r2SCAN meta-GGA run on langasite-type Sr₃Ga₃TaSi₂O₁₄ (101̄0) finished: ionization potential = 6.14 eV
DFT (PBEsol) run on orthorhombic Sc₇Rh₂Te₂ (space group Imm2) finished: net moment = 0.00 μB per atom
the study of a defect (r2SCAN, against HSE06's band edges, with one trapped carrier's self-interaction removed) run on LiNbO3-type ZnTiO₃ (space group R3c), Y dopant on a Ti site (Y_Ti) finished: defect's formation energy in mid-gap, under the growth that favours it = 1.07 eV
r2SCAN meta-GGA run on orthorhombic BaCuScTe₃ (space group Cmcm), no spin finished: density = 5.87 g/cm³, cohesive energy = 4.15 eV/atom
DD-r2SCANH with spin-orbit coupling run on TiGeO4 (space group Cmmm) finished: calculated band gap = 3.40 eV
r2SCAN meta-GGA run on orthorhombic NbIr (space group Pmma) finished: elongation of the equilibrium shape = 1.05, flatness of the equilibrium shape = 1.01, share of the equilibrium shape on its main form of face = 17.9 %, mean surface energy of the equilibrium shape = 2.51 J/m², formation energy of a 5 nm particle = -0.270 eV per atom, sphericity of the equilibrium shape = 0.95
DFT (PBEsol) run on TiNb2C2 (space group C2/c) finished: shear modulus = 108 GPa, Young's modulus = 279 GPa
r2SCAN+rVV10 run on BaZrF6 (space group P21/c) finished: shear modulus = 20 GPa, Young's modulus = 54 GPa
r2SCAN+D4 run on SiSe (space group Pnma) finished: exfoliation energy without the dispersion term = 14.29 meV/Å²
r2SCAN meta-GGA run on hexagonal BaGeSi₃O₉ (space group P6̄c2) finished: net moment = 0.00 μB per atom
r2SCAN meta-GGA run on TiTaSb (space group I4/mmm) finished: energy of formation = -0.39 eV per atom
r2SCAN+D4 run on monoclinic As₂TeSe₆ (310) (space group C2/m) finished: ionization potential = 5.50 eV
DD-r2SCANH with spin-orbit coupling run on monoclinic AgAsO₃ (space group C2/c) finished: calculated band gap = 3.35 eV
r2SCAN meta-GGA run on orthorhombic ThCu₅Al₇ (space group Imm2) finished: density = 6.27 g/cm³, energy above competing phases = 7 meV/atom, cohesive energy = 4.23 eV/atom, states at Fermi level = 0.22 per eV per atom
r2SCAN meta-GGA run on triclinic Ba₃Ga₄O₉ (space group P1̄) finished: shear modulus = 27 GPa, Young's modulus = 72 GPa
r2SCAN+rVV10 run on La2Rh3Sn5 (space group Ibam), (130) surface finished: surface energy = 1.36 J/m²
r2SCAN meta-GGA run on orthorhombic Ba₂₄Sr₁₁YbO₃₆ (space group Pmm2) finished: volume = 19.8 Å³ per atom
r2SCAN meta-GGA run on triclinic Pb₁₅Tm₈GeSb₈O₄₈ (100) (space group P1) (remark: perhaps lowered by a distortion) finished: surface energy = 1.13 J/m²
r2SCAN meta-GGA run on cubic TaRu₃ (space group Pm3̄m), dilute-limit Nb incorporation finished: heat of solution of Nb = -0.86 eV, heat of solution of Nb at saturation = -0.07 eV, change of volume by one atom of Nb = 0.0 Å³
an optimally tuned hybrid (PBE-based, with a spin-orbit correction) run on rhombohedral CsSbF₆ (space group R3̄) finished: calculated excess of the least direct gap over the band gap, by the optimally tuned hybrid = 0.16 eV
the study of doping limits (r2SCAN+rVV10, against HSE06's band edges) run on Ge3Te2Se (space group P-3m1) finished: n-type doping limit below the conduction-band bottom = 0.508 eV
r2SCAN meta-GGA run on Ba4Zn3Al (space group Pmm2), (001) surface (remark: on the first side of (001), N next to Ba, H to Ba and Zn) finished: barrier to splitting adsorbed NH3 in r2SCAN = 0.80 eV, barrier to splitting gaseous NH3 in r2SCAN = 0.26 eV, energy of NH3's fragments side by side in r2SCAN = -1.68 eV, transition-state energy for splitting NH3 in r2SCAN = 0.255 eV
HSE06 hybrid DFT run on orthorhombic ordered Mg₀.₂Zn₀.₈O (space group Cmc2₁) finished: calculated least direct gap = 2.95 eV [measured: Mg0.2Zn0.8O (alloy, Fm-3m): smallest direct gap = 4.73 eV (film, abstract says band gap)]
r2SCAN meta-GGA run on rhombohedral Ca₃Al₂O₆ (011̄2) (space group R3̄m), atoms: as cut finished: semilocal ionisation energy = 4.91 eV, semilocal electron affinity = 1.11 eV
r2SCAN meta-GGA run on BiTh2N2 (space group I4/mmm), (101) surface finished: work function = 3.88 eV
HSE06 hybrid DFT run on triclinic CrCu₃Si₈P₁₂ (space group P1) finished: calculated band gap = 0.63 eV
a calculation of the electrons' pair interaction (RPA screening on LDA's bands, with Morel-Anderson retardation) run on tetragonal Ni₆InTe₂ (space group I4mm) finished: Coulomb repulsion μ* for phonons of 25 meV = 0.09
r2SCAN meta-GGA run on monoclinic GeVTe₆ (space group C2) finished: net moment = 0.00 μB per atom
r2SCAN meta-GGA run on rhombohedral MgInGaO₄ (101̄1) (space group R3m) finished: surface energy = 1.19 J/m²
r2SCAN meta-GGA run on tetragonal ZrNbNi₆ (space group P4/mmm) finished: largest atomic moment = 0.27 μB, magnetisation = 0.10 T, size of the spin polarisation at Fermi level = 59 %, lead of parallel spins over the best other order = 9 meV per magnetic atom
r2SCAN+rVV10 run on monoclinic SbAsS₃ (space group P2₁/c), neutral S monovacancy (V_S) finished: change of the net moment by a vacancy = 0.00 μB
r2SCAN meta-GGA run on rhombohedral La₆NbO₁₂ (space group R3̄) finished: density = 6.08 g/cm³, energy above competing phases = 51 meV/atom, cohesive energy = 6.86 eV/atom, states at Fermi level = 0.52 per eV per atom